Computed values

compound; space group; system; functional; remark; result; expt.
Mo2SiSe4S2; No. 14; -; DFT (r2SCAN); -; energy of formation -0.73 eV per atom; -
Ti2ZnN; Cmcm; -; RPBE; +1.44 eV on another face; adsorption energy of H less that of Cl by RPBE 0.89 eV; -
Zr3Ti2ZnSb3; No. 193; -; r2SCAN+rVV10; -; mean energy of a set of vacancies 1.82 eV; -
BaZrSb2; No. 122; -; HSE06+D3; -; "calculated least direct gap 0.22 eV; density 5.64 g/cm³; energy above competing phases 488 meV/atom"; -
Sr3CuNb2O9; C2/m; -; r2SCAN+U+rVV10; -; calculated least direct gap 2.39 eV; -
CsK2In2AlSe6; No. 108; -; r2SCAN+rVV10; -; calculated band gap 2.43 eV; -
ErCo3Si2; No. 12; -; DFT (r2SCAN); 4f moments left out; net moment 0.00 μB per atom; -
Cs2TeSe4; No. 12; -; r2SCAN+rVV10; -; energy of formation -0.78 eV per atom; -
Na3Ba2AgTe4; P-3m1; -; r2SCAN+rVV10; -; "density 4.62 g/cm³; energy above competing phases 34 meV/atom; cohesive energy 3.44 eV/atom"; -
Pt5Ag4B; P31m; -; DFT (r2SCAN); -; net moment 0.00 μB per atom; -
SrMg15O16; No. 229; -; DFT (r2SCAN); -; bulk modulus 157 GPa; -
BaLu2O4; Cmcm; (110) surface; DFT (r2SCAN); -; surface energy 1.03 J/m²; -
YPdAu; I4mm; (110) surface; DFT (r2SCAN); -; surface energy 1.00 J/m²; -
TiSn2O4; No. 135; -; hybrid DFT (HSE06); -; "calculated least direct gap 2.03 eV; calculated band gap with spin-orbit coupling 1.98 eV"; band gap = 1.5 eV (powder, surface photovoltage spectroscopy)
FeCu2Al7; P4/mnc; -; DFT (r2SCAN); -; "shear modulus 80 GPa; Young's modulus 196 GPa"; -
GaSbS3; No. 36; -; the study of doping limits (r2SCAN+rVV10, against HSE06's band edges); -; n-type doping limit below the conduction-band bottom 0.86 eV; -